crystal	symmetry	method	remark	result	measured
Li2FeCrO4	P2/c	PBE	-	mass per unit volume 4.28 g/cm^3; decomposition energy (negative if stable) 15 meV atom⁻¹; crystal binding energy relative to isolated atoms 4.91 eV per atom	-
Al1 Ga1 Li2 S4	I-4	HSEsol	-	calculated E_gap 4.39 eV	-
double perovskite Cs2BiAuBr6	-	r2SCAN	-	mean atomic volume 36.3 Å³/atom	-
La1 Ru3 Si2	Imma	r2SCAN	-	mean atomic volume 16.5 Å³/atom	La1 Ru3 Si2 (P63/m): volume = 16.55 Å³/atom (diffraction)
BaFe2O4 (barium monoferrite)	C2/c	r2SCAN	-	net magnetization 0.00 μB per atom	-
As1 Lu2 O8 Ta1	I-4	r2SCAN	-	formation energy from the elements -3.04 eV per atom	-
Be1 Li2 O2	Fdd2	r2SCAN	-	mass per unit volume 2.50 g/cm^3; decomposition energy (negative if stable) 85 meV atom⁻¹; crystal binding energy relative to isolated atoms 4.83 eV per atom	-
Ag3BiS3	P-1	r2SCAN+rVV10	-	net magnetization 0.00 μB per atom	-
Be3As2 (beryllium arsenide)	I-42d	r2SCAN	-	net magnetization 0.00 μB per atom	-
Li5 Lu1 Nd4 S8 Se2	P1	r2SCAN	4f moments left out	net magnetization 0.00 μB per atom	-
Cs1 Fe2 O4	P-1	r2SCAN+U	-	formation energy from the elements -1.56 eV per atom	-
Pb1 Sn1 Te2	R3m	r2SCAN	-	formation energy from the elements -0.38 eV per atom	-